| Crystal | Symmetry | Case | Functional | Remark | Result | experiment |
|---|---|---|---|---|---|---|
| GeBiInSe4 | I-4m2 | - | LDA | - | lowest optical-branch frequency at the BZ center (negative for an imaginary mode) -97.12 cm^-1 | - |
| SnPbGe2 | R3m | - | GGA-PBE | - | electronic DOS in a window of about ±0.2 eV centered on the Fermi energy 0.130 states/eV per atom | - |
| In2GaSb3 | Imm2 | +3.6% [100] uniaxial strain | GGA-PBEsol | - | cell volume per atom 33.0 Å3/atom | - |
| Li2NbSe2 | P-4m2 | P-4m2 ordering, 67% unlike pairs | r²SCAN | - | computed band gap E_g 0.00 eV | - |
| WZ AlAs | - | - | LDA | - | G_VRH 41.54 GPa; Young's modulus E in the Hill approximation 105.1 GPa; c11 135.7 GPa; c12 50.35 GPa; c13 35.90 GPa | AlAs (F-43m): shear modulus 42.4 GPa, Young's modulus 116 GPa |
| MoReTe4 | P-6m2 | - | LDA | - | electronic DOS in a window of about ±0.2 eV centered on the Fermi energy 0.668 states/eV per atom; maximum atom-resolved spin moment 0.000 μB | - |
| W4S5Te3 | Pm | under 2 GPa | LDA | doubtful: the gap is so narrow that the bands may be inverted | directional harmonic mean hole mass ⟨1/m_h*⟩⁻¹ 1.231 mₑ | - |
| LiBiS2 | P4/mmm | +0.75% biaxial strain in the (001) plane | GGA-PBE | - | cell volume per atom 22.1 Å3/atom | - |
| InGaPAs | R3m | -0.75% [0001] uniaxial strain | r²SCAN | without LO-TO splitting | highest Γ-point phonon frequency 325 cm^-1 | - |
| cubic SrTiO3 | - | - | LDA | - | computed band gap E_g 1.85 eV | band gap 3.25 eV (perovskite, ellipsometry) |
| Nb3WO8 | Cmmm | (010) plane strained biaxially by -2% | PET-OMat-S (machine-learned potential) | - | total energy per atom referenced to zero strain 15.51 meV per atom; average of the two in-plane principal stresses (tension taken as positive) -10.63 GPa | - |
| Pd2Si | Pnnm | at 10 GPa | r²SCAN | - | electronic DOS in a window of about ±0.4 eV centered on the Fermi energy 0.400 states/eV per atom | - |
| Sr2TiPbO6 | Fm-3m | on the lattice of Ba2TiPbO6 | GGA-PBE | without LO-TO splitting | highest Γ-point phonon frequency 690 cm^-1 | - |
| hcp Fe | P63/mmc | - | WC | doubtful | electronic DOS in a window of about ±0.2 eV centered on the Fermi energy 1.228 states/eV per atom; ⟨v_F⟩ 3.576 10⁵ m/s | - |
| NbWSe3Te | P3m1 | (0001) plane strained biaxially by +1.5% | PBE+D3(BJ) | - | a-axis lattice constant 3.437 Å; unit-cell parameter c 12.90 Å; mass per unit volume 8.067 g/cm^3; avg. NN distance r_NN 2.604 Å; shortest W nearest-neighbour distance 2.566 Å; longest W–neighbour distance in the first coordination sphere 2.568 Å | - |
| Mo3SnS5Se3 | P3m1 | - | GFN1-xTB (tight binding) | doubtful: it relaxed to a cell whose proportions differ from the given one's by over 8% | cell volume per atom 18.2 Å3/atom | - |